Computed values

PBEsol gives Co₄NbRu (No. 216) (+0.75% equibiaxial strain in (111)) an electronic DOS in a window of about ±0.2 eV centered on the Fermi energy of 1.343 states/eV per atom, a spin polarisation near the Fermi level of -42.29 %, a largest atomic spin magnetic moment of 1.390 μB, a MAE per atom (> 0 for easy axis) of -0.010 meV atom⁻¹, a magnetocrystalline anisotropy energy density (positive for an easy axis) of -0.130 MJ/m³ and an orbital moment m_orb of the most strongly magnetic element of 0.067 μB.
PBE0@PBE gives Ba2TlPCl2 (P-6m2) (-2.25% uniaxial strain along [1-100], other dimensions held) a calculated minimum direct band gap of 2.025 eV.
PBEsol gives Au₆O₇Si₂ (No. 12) an enthalpy of formation of -0.84 eV per atom.
MACE-MPA-0 (machine-learned potential) gives FeIrNi₆ (No. 164) a c44 of 81.64 GPa, a Voigt-Reuss-Hill Poisson ratio ν_VRH of 0.311, a polycrystalline P-wave velocity of 5.819 km/s, an aggregate shear-wave velocity VS of 3.046 km/s and an elastic Debye temperature θD of 448.4 K.
r2SCAN gives C₂CaO₆Sn (No. 148) (+1.5% equibiaxial strain in (0001)) (remark: doubtful) an electron band mass of 1.19 m_0.
TM predicts that N₃Ti₂Y (No. 139) (+1% equibiaxial strain in (001)) (remark: doubtful: the average over energy may be far from the value at the Fermi level itself, and can even change the other way) has an electronic DOS in a window of about ±0.2 eV centered on the Fermi energy of 0.406 states/eV per atom.
r2SCAN predicts that FeOsP₂ (No. 11) (remark: doubtful: it includes the strain energy of another functional's geometry) has an enthalpy of formation of -0.32 eV per atom.
MACE-MPA-0 (machine-learned potential) gives Bi₂Ga₄InP₃ (No. 160) an enthalpy of formation of -0.14 eV per atom.
LDA predicts that ordered GaSb₀.₅P₁.₅ (No. 156) (with the lattice vectors of Ga₂AlP₃) has an electronic DOS in a window of about ±0.4 eV centered on the Fermi energy of 0.242 states/eV per atom.
rVV10 predicts that ClHNa₂ (No. 123) has a lowest zone-centre optic mode frequency (negative when imaginary) of -46.81 1/cm.
HSE06 predicts that KNp₂Te₆ (No. 71) has a largest atomic spin magnetic moment of 3.183 μB.
HSE03 gives CoV (No. 221) (ε_[111] = +1.5%, uniaxial) an electronic DOS in a window of about ±0.2 eV centered on the Fermi energy of 0.296 states/eV per atom, a spin polarisation near the Fermi level of 56.37 % and a largest atomic spin magnetic moment of 1.801 μB.
SevenNet-0 (machine-learned potential) gives Co₃Ge₂Nb (No. 123) (remark: without LO-TO splitting) a highest-frequency Γ mode without LO–TO splitting of 212 1/cm.
PBEsol gives Ti2PdNiSi4 (Pm) an enthalpy of formation of -0.54 eV per atom.
In experiments on unstrained LuVO4 (I41/amd), the band gap is 3.79 eV (normal-incidence reflectance maximum). HSE06 predicts that scheelite-type LuVO4 (I41/a) (+2.25% shear strain between [001] and [100]) has a calculated Eg of 4.14 eV.
r2SCAN predicts that Au₅Ta (No. 123) has an enthalpy of formation of -0.05 eV per atom.
PBEsol gives Ba₃Bi₄Sc₂ (No. 12) (-0.75% equibiaxial strain in (100)) (remark: doubtful: the gap is so narrow that the bands may be inverted) an electron band mass of 1.19 m_0.
r2SCAN predicts that AuTa₄ (No. 69) has a crystal density of 17.11 g/cc, an average nearest-neighbor distance of 2.836 Å, a cell length a of 3.453 Å, a cell parameter along the b axis of 4.560 Å, a c lattice constant of 22.70 Å and a ⟨d⟩ from the Au site to its 12 NNs of 2.979 Å.
MN15-L gives AtBaLiO₆Sr (No. 216) (remark: doubtful) a hole eff. mass (directional harmonic avg.) of 1.276 m_0.
r2SCAN predicts that Al₇Pd₃ (No. 229) has a crystal density of 5.090 g/cc, an average nearest-neighbor distance of 2.554 Å, a cell length a of 8.720 Å and a d_avg (Al site to first-shell neighbours) of 2.648 Å.
r2SCAN gives Rh7Sn3 (C2/m) (+3% uniaxial strain along [010]) an average volume per atom of 15.6 Å^3/atom.
TASK predicts that NaVBr6 (F-43m) has a calculated minimum direct band gap of 0.641 eV.
HSE06 gives V3Co2Pt (P4/mmm) an electronic DOS in a window of about ±0.2 eV centered on the Fermi energy of 0.763 states/eV per atom.
r2SCAN predicts that Ag₆BiSbSe₄Te₄ (No. 1) has a crystal density of 6.127 g/cc, an average nearest-neighbor distance of 2.647 Å, a cell length a of 7.584 Å, a cell parameter along the b axis of 7.662 Å, a c lattice constant of 8.885 Å and a ⟨d⟩ from the Te site to its 4 NNs of 2.789 Å.